crystal	space group	case	observed	method	result
W2Mo2STe7	Cm	-	-	rev-vdW-DF2	a-axis lattice constant 28.65 Å; unit-cell parameter b 3.486 Å; lattice parameter c 6.033 Å; theoretical density 8.367 g/cc; average nearest-neighbour interatomic distance 2.654 Å; ∠(a, c) of the conventional cell 102.1 °
V4CN3	Pm-3m	under an applied pressure of 7.5 GPa	-	PBEsol	a-axis lattice constant 4.054 Å; theoretical density 6.424 g/cc; average nearest-neighbour interatomic distance 2.027 Å
ordered NiSi0.25Ge0.75	Pmn21	-	-	r²SCAN	a-axis lattice constant 3.397 Å; unit-cell parameter b 10.60 Å; lattice parameter c 5.748 Å; theoretical density 7.711 g/cc; average nearest-neighbour interatomic distance 2.310 Å; shortest center-to-vertex distance in the Si coordination polyhedron 2.261 Å
TiHfMgO5	Amm2	-	-	PBEsol	a-axis lattice constant 10.16 Å; unit-cell parameter b 3.854 Å; lattice parameter c 9.980 Å; theoretical density 5.620 g/cc; average nearest-neighbour interatomic distance 1.952 Å; shortest center-to-vertex distance in the Hf coordination polyhedron 1.968 Å
MgEuSi	Pnma	-	a = 7.695, b = 4.55, c = 8.369 Å (Guinier powder X-ray diffraction, on the paper's own axes)	PBE+U	a-axis lattice constant 7.730 Å; unit-cell parameter b 4.568 Å; lattice parameter c 8.385 Å
LiFePO4	Fdd2	no spin	LiFePO4 (Pnma): density 3.5 g/cm³	PBE	a-axis lattice constant 5.475 Å; unit-cell parameter b 11.07 Å; theoretical density 3.681 g/cc; average nearest-neighbour interatomic distance 1.682 Å
NaCrZn3Si	C2/m	-	-	PBE	a-axis lattice constant 10.20 Å; unit-cell parameter b 9.601 Å; lattice parameter c 5.006 Å; ∠(a, c) of the conventional cell 119.1 °
V3S4Se2	P-3m1	+1% uniaxial strain along [11-20]	-	PBE+D3(BJ)	a-axis lattice constant 3.207 Å; lattice parameter c 17.19 Å; theoretical density 4.735 g/cc; average nearest-neighbour interatomic distance 2.367 Å; shortest center-to-vertex distance in the V coordination polyhedron 2.327 Å; longest V–X distance (X = first-shell neighbor) 2.481 Å
ordered GeS0.5Se0.5	Pm	-	-	r²SCAN+rVV10	a-axis lattice constant 4.489 Å; unit-cell parameter b 7.418 Å; lattice parameter c 10.81 Å; theoretical density 4.729 g/cc; average nearest-neighbour interatomic distance 2.465 Å; ∠(a, c) of the conventional cell 90.18 °
TiPtNi2Si4	Pm	-	-	PBEsol	a-axis lattice constant 5.287 Å; unit-cell parameter b 3.534 Å; lattice parameter c 5.807 Å; theoretical density 7.234 g/cc; average nearest-neighbour interatomic distance 2.322 Å; ∠(a, c) of the conventional cell 90.81 °
BiGaO4	P3121	(0001) in-plane biaxial strain of -1.5%	-	PBE	a-axis lattice constant 5.220 Å; lattice parameter c 12.63 Å; theoretical density 5.727 g/cc; average nearest-neighbour interatomic distance 1.892 Å; shortest center-to-vertex distance in the Bi coordination polyhedron 2.026 Å; longest Bi–X distance (X = first-shell neighbor) 2.038 Å
BiSbTe3	Cm	-	-	PBE+D3(BJ)	a-axis lattice constant 15.38 Å; unit-cell parameter b 4.277 Å; lattice parameter c 9.692 Å; theoretical density 7.451 g/cc; average nearest-neighbour interatomic distance 2.940 Å; ∠(a, c) of the conventional cell 94.12 °
CuS2	Pnnm	+1% uniaxial strain along [100]	unstrained CuS2 (pyrite type, Pa-3): density 4.24 g/cm³	PBE	a-axis lattice constant 4.767 Å; unit-cell parameter b 5.831 Å; lattice parameter c 3.621 Å; theoretical density 4.213 g/cc; average nearest-neighbour interatomic distance 2.173 Å; shortest center-to-vertex distance in the S coordination polyhedron 2.036 Å
Mo3ReS5Se3	P3m1	-	-	PBE+D3(BJ)	a-axis lattice constant 3.212 Å; lattice parameter c 24.38 Å; theoretical density 6.645 g/cc; average nearest-neighbour interatomic distance 2.430 Å; shortest center-to-vertex distance in the S coordination polyhedron 2.388 Å; longest S–X distance (X = first-shell neighbor) 2.404 Å
Sr2HfTiO6	I4/m	-1.5% biaxial strain in the (001) plane	-	PBEsol	a-axis lattice constant 5.527 Å; lattice parameter c 8.145 Å; theoretical density 6.642 g/cc; average nearest-neighbour interatomic distance 2.085 Å; shortest center-to-vertex distance in the O coordination polyhedron 1.937 Å; longest O–X distance (X = first-shell neighbor) 2.081 Å
GaNaK2As2	Ibam	(001) in-plane biaxial strain of -2%	GaNaK2As2 (Ibam): a = 6.733, b = 14.809, c = 6.574 Å (diffraction, on the paper's own axes); unstrained GaNaK2As2 (Ibam): density 3.25 g/cm³ (X-ray density)	PBEsol	a-axis lattice constant 6.567 Å; unit-cell parameter b 14.48 Å; lattice parameter c 6.611 Å; theoretical density 3.389 g/cc; average nearest-neighbour interatomic distance 2.841 Å; shortest center-to-vertex distance in the Na coordination polyhedron 2.914 Å
RuScB	P-62m	-	-	PBEsol	a-axis lattice constant 6.409 Å; lattice parameter c 3.175 Å; theoretical density 6.916 g/cc; average nearest-neighbour interatomic distance 2.391 Å
zinc(II) oxide	-	2D form	-	PBEsol	a-axis lattice constant 2.814 Å; average nearest-neighbour interatomic distance 1.990 Å; thickness d from the bottommost to the topmost atom 0.000 Å; shortest center-to-vertex distance in the O coordination polyhedron 1.990 Å; longest O–X distance (X = first-shell neighbor) 1.990 Å
GeAs2S2Te2	I-4m2	-	-	PBE	a-axis lattice constant 5.664 Å; lattice parameter c 10.44 Å; theoretical density 5.371 g/cc; average nearest-neighbour interatomic distance 2.699 Å
wurtzite GaAs	P63mc	-1.6% uniaxial strain along [1-100]	unstrained GaAs (P63mc): a = 3.989, c = 6.564 Å (powder); unstrained GaAs (zincblende, F-43m): density 5.32 g/cm³ (300 K)	PBEsol	a-axis lattice constant 3.968 Å; lattice parameter c 6.624 Å; theoretical density 5.262 g/cc; average nearest-neighbour interatomic distance 2.445 Å; shortest center-to-vertex distance in the As coordination polyhedron 2.445 Å; longest As–X distance (X = first-shell neighbor) 2.470 Å
In2Al4N5Sb	P3m1	-	-	rev-vdW-DF2	a-axis lattice constant 3.206 Å; lattice parameter c 19.67 Å; theoretical density 5.021 g/cc; average nearest-neighbour interatomic distance 2.030 Å; shortest center-to-vertex distance in the Sb coordination polyhedron 2.763 Å; longest Sb–X distance (X = first-shell neighbor) 2.763 Å
Al3NAs2	I-4m2	-	-	PBEsol	a-axis lattice constant 3.741 Å; lattice parameter c 15.17 Å; theoretical density 3.829 g/cc; average nearest-neighbour interatomic distance 2.213 Å
dinickel boride	I4/mcm	(110) in-plane biaxial strain of +1%	unstrained Ni2B (CuAl2 type, I4/mcm): density 7.9 g/cm³; unstrained Ni2B (I4/mcm): a = 4.991, c = 4.247 Å (XRD)	PBE	a-axis lattice constant 4.981 Å; lattice parameter c 4.307 Å; theoretical density 7.970 g/cc; average nearest-neighbour interatomic distance 2.135 Å; shortest center-to-vertex distance in the B coordination polyhedron 2.128 Å; longest B–X distance (X = first-shell neighbor) 2.153 Å
AlMnGd2O6	R-3	under an applied pressure of 4 GPa	-	PBE	a-axis lattice constant 5.419 Å; lattice parameter c 12.86 Å; theoretical density 7.498 g/cc; average nearest-neighbour interatomic distance 1.984 Å; shortest center-to-vertex distance in the Al coordination polyhedron 1.899 Å; longest Al–X distance (X = first-shell neighbor) 1.899 Å